DFT results

crystal; space group; system; method; calculated band gap [eV]; experiment
LuIr; Pm-3m; on the lattice of ScIr; PBEsol+SOC; 0.00; -
AlGa2As3; I-4m2; -; rSCAN; 1.35; -
Zn2CaP2; P-3m1; pressure: 20 GPa; LDA; 0.48; -
rock-salt lead selenide; -; -; GW (G0W0@PBE); 0.36; band gap 0.27 eV (halite)
PtLi; P-6m2; -; PW91; 0.00; -
θ-tantalum nitride; -; [0001] axis strained uniaxially by +3%; r2SCAN+SOC; 0.00; unstrained TaN (ε, hexagonal, P-62m): band gap 0 eV (a metal, no gap)
hexagonal lithium peroxide; P6_3/mmc; -; GGA-PBE; 2.24; optical gap 3.0 eV (powder, 295 K, UV/Vis diffuse reflectance)
cadmium cyanamide; R-3m; pressure: 5 GPa; GGA-PBEsol; 2.25; -
coloradoite (mercury telluride); -; pressure: 6 GPa; PBE+D3(BJ); 0.00; HgTe (F-43m) at ambient pressure: band gap 0 eV (a semimetal, at an unstated temperature)
ordered Ga0.25Al0.75As; P3m1; -; GGA-PBEsol; 1.05; Ga0.25Al0.75As (alloy, F-43m): band gap 2.0 eV (300 K, indirect, Schottky barrier photoresponse)
cubic strontium fluoride; -; -; HSE06@PBE; 9.12; -
magnesium aluminate spinel; -; -; r²SCAN; 6.15; -
lithium oxide; Fm-3m; -; GGA-PBE; 5.03; band gap 8.0 eV
antifluorite Li2Te; Fm-3m; -; PBE+D3(BJ); 2.76; -
Ru3Ta2Ti; P4/mmm; -; r2SCAN+SOC; 0.00; -
gold(I) sulfide; Pn-3m; +2% equibiaxial strain in (001); HSE06@PBE; 2.38; -
ZnAgN; F-43m; -; WC; 0.00; -
Cd3ZnS4; P-4m2; -; PBEsol0; 2.74; -
B2AsSb; P-4m2; -; GW (G0W0@PBE); 1.27; -
InScAl2N4; I-4; -; GGA-PBEsol; 2.53; -
LuBi2O4Br; P4/mmm; on the lattice of LuBi2O4Cl; HSE06@PBE; 2.13; -
InBN2; P-4m2; -; WC; 0.77; -
CdPdF6; R-3; -; HSE06@PBE; 4.00; -
MgLa; Pm-3m; keeping the LaZn lattice; WC; 0.00; -
AlBAs2; P-4m2; -1% equibiaxial strain in (001); HSE06@PBE; 1.19; -
GeSiC2; P-4m2; -; PBEsol0; 2.96; -
GaBP2; P-4m2; -; HSE06@PBE; 1.07; -
ZnSiN2; P3m1; +1% biaxial strain in the (0001) plane; GGA-PBEsol; 0.68; -
spinel-type lithium molybdate; -; -; HSE06@PBE; 5.80; -
rock-salt SrSe; Fm-3m; at 4 GPa; WC; 1.84; SrSe (Fm-3m) at ambient pressure: band gap 3.81 eV (single crystal, optical spectra)
zinc-blende aluminum phosphide; F-43m; [001] axis strained uniaxially by +1.6%; HSE06@PBE; 2.23; unstrained AlP (zincblende, F-43m): band gap 2.45 eV (298 K, indirect)
Ag3OI; Pm-3m; -; PBEsol+D3(BJ); 0.00; -